Simulation summary

Crystal  Symmetry  Case  Theory  Remark  Result  experiment
monoclinic BaCa5O6  C2/m  -  DFT-r2SCAN  -  V/N 15.1 Å3/atom  -
monoclinic LuCoGaO4  Cm  at a pressure of 3 GPa  r²SCAN+rVV10  -  highest spin moment of any atom 2.504 μB  -
FeCo4Ni4  I4/mmm  -  MS1  -  electronic density of states near the Fermi level (within about 0.2 eV) 0.954 states/eV per atom; spin polarization near the Fermi level -69.63 %; highest spin moment of any atom 2.834 μB  -
orthorhombic Pt2Ge3Si  Aem2  -  MS-B86bl  -  electronic density of states near the Fermi level (within about 0.4 eV) 0.287 states/eV per atom  -
tetragonal MgCuZn2O4  I-42m  -  DFT-PBEsol  -  V/N 11.8 Å3/atom  -
trigonal Au3Ag6Sn2Bi  P3m1  -  DFT-HSE06  -  theoretical band gap E_g 0.00 eV  -
trigonal GaAlN2  P3m1  P3m1-ordered, unlike-pair fraction 12%  PET-OMAD-S (machine-learned potential)  -  E_f -1.05 eV/atom  -
AlB2-type HfB2  -  ε_[1-100] = +1%, uniaxial  DFT-r2SCAN  -  avg. transverse strain ε_T -0.148 %  -
hexagonal VNiBi  P6_3/mmc  -  DFT (LDA)  not the ground state  magnetic moment per atom 0.45 μB/atom  -
orthorhombic Y2SiO5  Pnma  -  DFT-HSE06  -  theoretical band gap E_g 6.19 eV  Y2SiO5 (C2/c): optical gap 6.69 eV (8 K)
cubic InN  F-43m  at a pressure of 10 GPa  DFT-r2SCAN  -  unit-cell edge length a 4.896 Å; D_calc 7.289 g/cc; mean nearest-neighbor separation 2.120 Å; shortest In–X distance (X in the first shell) 2.120 Å; d_max from In to its first coordination shell 2.120 Å; volume change -6.040 %  InN (3C, F-43m) at ambient pressure: a = 4.98 Å (298 K); InN (cubic, F-43m) at ambient pressure: density 6.97 g/cm³ (X-ray)
triclinic C12H24N2S2  P-1  -  optB86b-vdW  -  theoretical band gap E_g 1.90 eV  -
tetragonal WFe3Ni4  I4/mmm  at a pressure of 4 GPa  DFT-PBEsol  -  V/N 10.9 Å3/atom  -
monoclinic S  P2_1/c  -1% (010) biaxial strain  PET-OMAD-S+D3(BJ) (machine-learned potential)  doubtful: it relaxed to a cell whose proportions differ from the given one's by over 8%  E_strain 0.320 meV per atom; average in-plane stress (tensile positive) -0.257 GPa  -
rhombohedral In2Ga5P5Sb2  R3m  at a pressure of 1 GPa  DFT-HSE06  -  theoretical smallest direct gap 0.408 eV  -
cubic K2TaRuO6  Fm-3m  -  DFT-r2SCAN  not the ground state  V/N 12.3 Å3/atom  -
hexagonal NaSnBi  P6_3mc  -  DFT (LDA)  -  theoretical band gap E_g 0.00 eV  -
TaSe2  R-3m  +2.4% uniaxial strain along [1-100], other dimensions held  rev-vdW-DF2  -  electronic density of states near the Fermi level (within about 0.2 eV) 0.577 states/eV per atom; mean Fermi speed 4.719 10⁵ m/s; E_strain 4.765 meV per atom; uniaxial stress (tension positive) 2.815 GPa  -
triclinic C22H19NOSe  P1  at a pressure of 1 GPa  HSE06+D3(BJ)  -  V/N 9.4 Å3/atom  C22H19NOSe (P1) at ambient pressure: volume 10.32 Å³/atom (100 K, diffraction)
orthorhombic Ag2HgSiSe2Te2  Fmm2  -  DFT (LDA)  -  electronic density of states near the Fermi level (within about 0.4 eV) 0.147 states/eV per atom  -
triclinic Sc2Si4O11  P-1  ε_[100] = -0.8%, uniaxial  r²SCAN+D3(BJ)  -  V/N 14.2 Å3/atom  -
Ag4ZrTe4  I-42m  -  PET-OMat-S (machine-learned potential)  -  lowest zone-centre optic mode frequency (negative when imaginary) 36.25 cm^-1  -
rock-salt InTe  -  at a pressure of 1.5 GPa  SG4  -  electronic density of states near the Fermi level (within about 0.2 eV) 0.424 states/eV per atom; mean Fermi speed 10.95 10⁵ m/s  -
monoclinic Fe2PtCu8  C2/m  -  DFT-PBEsol  -  theoretical band gap E_g 0.00 eV  -